Computed values

crystal & space group & system & method & remark & result & experiment \\
\hline
RuPt$_8$Ga$_7$Sn$_8$ & F-43m & - & DFT (r2SCAN) & - & magnetic moment 0.04 μB/atom & - \\
L1₂-ordered Pt$_3$Ag & - & - & DFT (r2SCAN) & - & bulk modulus 222 GPa & - \\
Sc2Tc3Si4 & P21/c & interstitial P & DFT (r2SCAN) & - & binding energy of one added P atom -1.84 eV; volume that one added P atom takes up 16.7 Å³; change of the cell's net moment with one P atom added 0.00 μB & - \\
FeCH$_3$PO$_3$·H$_2$O & P2$_1$ & - & r²SCAN+rVV10 & - & bulk modulus 24 GPa & - \\
Mg2TeSe & R3m & Li on Mg's site & the study of a defect (r²SCAN+rVV10, against HSE06's band edges, with one trapped carrier's self-interaction removed) & - & defect's formation energy in mid-gap, under the growth that favours it 0.39 eV & - \\
Y$_2$Pd$_5$Zn$_5$ & Pmmm & (112)-oriented surface & DFT (r2SCAN) & - & surface energy 1.39 J/m2 & - \\
Pr$_4$Pt$_3$Te & Cmcm & elements: metals & DFT (r2SCAN) & - & energy of the cheapest swap of two unlike atoms 0.80 eV & - \\
Zr$_4$GaC$_3$ & P6$_3$/mmc & isolated Cu impurity & DFT (r2SCAN) & - & heat of solution of Cu 0.92 eV; heat of solution of Cu at saturation 0.98 eV; change of volume by one atom of Cu -0.1 Å³; excess of the heat at saturation over that from the element 0.07 eV & - \\
AgPd5Se8 & F-43m & (100) surface & DFT (r2SCAN) & - & surface energy 0.52 J/m2 & - \\
CrRhGe & P-62m & neutral Cr vacancy, Cr-rich & DFT (r2SCAN) & - & formation energy 1.07 eV & - \\
Zn$_2$V$_3$O$_8$ & P6$_3$mc & - & r²SCAN+U & the magnetic order is undecided & largest atomic moment 0.81 μB; magnetisation 0.26 T; lead of parallel spins over the best other order 1 meV per magnetic atom & - \\
Na$_6$GaAs$_3$ & P2$_1$/c & (100)-oriented surface & r²SCAN+rVV10 & - & surface energy 0.50 J/m2 & - \\
Bi6O8Te & R-3 & - & the study of doping limits (r²SCAN, against HSE06's band edges) & - & p-type doping limit above the valence-band top 1.12 eV & - \\
GaCrTe3 & R-3 & - & r²SCAN+rVV10 & - & density 5.87 g/cm³; energy above competing phases 89 meV/atom; cohesive energy 3.19 eV/atom; states at Fermi level 0.05 per eV per atom & - \\
HfTaSe & P4/nmm & - & rVV10 & - & formation energy -0.69 eV/atom & - \\
Ba2In2O5 & Ima2 & - & r²SCAN+rVV10 & - & density 6.40 g/cm³; energy above competing phases 10 meV/atom; cohesive energy 5.04 eV/atom & - \\
famatinite Cu$_3$SbS$_4$ & - & neutral Cu vacancy ($\mathrm{V_{Cu}}$) & DFT (r2SCAN) & - & change of the net moment by a vacancy 0.00 μB & - \\
Sr2YSbO6 & P21/c & - & DFT (r2SCAN) & - & density 5.69 g/cm³; energy above competing phases -72 meV/atom; cohesive energy 5.67 eV/atom & - \\
yttrium phosphate (YPO$_4$) & P2$_1$/c & - & DFT (r2SCAN) & - & bulk modulus 136 GPa & YPO4 (zircon, I41/amd): bulk modulus = 149 GPa (300 K, synchrotron powder XRD) \\
orthorhombic perovskite barium hafnium sulfide & - & - & hybrid DFT (HSE06) & - & calculated least direct gap 2.04 eV & - \\
thallium (Tl) & P6$_3$/mmc & - & r²SCAN+rVV10 & - & bulk modulus 37 GPa & bulk modulus = 35.4 GPa \\
AgCd$_2$GaSe$_4$ & I-42m & (101)-oriented surface & r²SCAN+rVV10 & - & surface energy 0.52 J/m2 & - \\
ZnAu2SnTe3S & Cc & - & r²SCAN+rVV10 & - & volume 28.7 Å³/atom & - \\
Nb$_3$WSe$_8$ & Cm & neutral Se vacancy ($\mathrm{V_{Se}}$), Se-rich growth conditions & r²SCAN+rVV10 & - & formation energy 2.52 eV & - \\
CrTiVTe$_4$ & Cm & - & DFT (r2SCAN) & - & formation energy -0.65 eV/atom & - \\
BaSnF6 & R-3 & - & DFT (r2SCAN) & - & volume 14.6 Å³/atom & - \\
La6Sn3O2 & I4/mmm & - & r²SCAN+rVV10 & - & magnetic moment 0.00 μB/atom & - \\
Mg$_8$Sc$_{15}$NbO$_{32}$ & R-3m & - & PBE0 & - & formation energy -3.37 eV/atom & - \\
TbZrO$_3$Cl & C2/m & - & DFT (r2SCAN) & - & volume 16.6 Å³/atom & - \\
9R-barium metasilicate & - & - & DFT (r2SCAN) & - & shear modulus 95 GPa; Young's modulus 236 GPa & - \\
Mn$_5$B$_6$ & Cmmm & - & DFT-PBEsol & - & mean surface energy of the equilibrium shape 2.719 J/m²; flatness of the equilibrium shape 1.05; elongation of the equilibrium shape 1.12; formation energy of a 5 nm particle -0.278 eV per atom & - \\
Ca$_2$Au$_6$Ge$_3$ & P-62m & - & DFT (r2SCAN) & - & shear modulus 17 GPa; Young's modulus 48 GPa & - \\